Rb7NbAs4 (Pmn21): calculated and measured properties

Band gap
- calculated, r²SCAN+rVV10: 1.32 eV
- calculated, HSE: 1.59 eV
- experiment: 1.8 eV

Volume
- calculated, r²SCAN+rVV10: 35.41 Å³/atom
- experiment: 36.18 Å³/atom (diffraction)